With HSE06+D3, we obtain for BiAl3In2Sb4 in R3m, no. 160 a formation energy per atom of -0.10 eV/atom.

With HSE, we obtain for BiInO3 (bismuth indate) in R3c, no. 161 a formation energy per atom of -1.33 eV/atom.

Calculations on L21 MnCo2Ge with r²SCAN yield a formation energy per atom of -0.27 eV/atom. In experiments on it, the formation enthalpy is -126.4 kJ/mol (powder, 298 K, high-temperature direct synthesis calorimetry).

Calculations on PdAu3Be3 in R3c with GGA-PBEsol yield a formation energy per atom of -0.18 eV/atom.

Calculations on HfSnN2 in R-3m with r²SCAN+rVV10 yield a formation energy per atom of -0.77 eV/atom.

With r²SCAN, we obtain for MnCs3H5 in I4/mcm, no. 140 a formation energy per atom of -0.26 eV/atom.

Calculations on Au5ZrSc4 in C2/m, no. 12 with revTPSS yield a formation energy per atom of -0.70 eV/atom.

Calculations on Sn5ZnNa2 in Cc, no. 9 with r²SCAN yield a formation energy per atom of -0.17 eV/atom.

With r²SCAN, we obtain for Zn3Li2O4 in I-43m, no. 217 a formation energy per atom of -1.74 eV/atom.

Calculations on TmAsS in Pnma, no. 62 with r²SCAN yield a formation energy per atom of -1.77 eV/atom.

With B3LYP, we obtain for AlLi2BTe4 in Pc, no. 7 a formation energy per atom of -0.64 eV/atom.

Calculations on V2B2C in R-3m, no. 166 with GGA-PBEsol yield a formation energy per atom of -0.65 eV/atom.

Calculations on wurtzite BP in P63mc with r²SCAN yield a formation energy per atom of -0.47 eV/atom. Measurements on BP (cubic, F-43m) find a formation enthalpy of -27.6 kcal/mol (298 K).

Calculations on pyrochlore Ru2Ca2O7 with r²SCAN yield a formation energy per atom of -1.97 eV/atom.

Calculations on Cu2Nb4Hf in I4mm, no. 107 with r²SCAN yield a formation energy per atom of -0.01 eV/atom.

Calculations on Al2Li15N2 in P3m1, no. 156 with GGA-PBEsol yield a formation energy per atom of -0.29 eV/atom.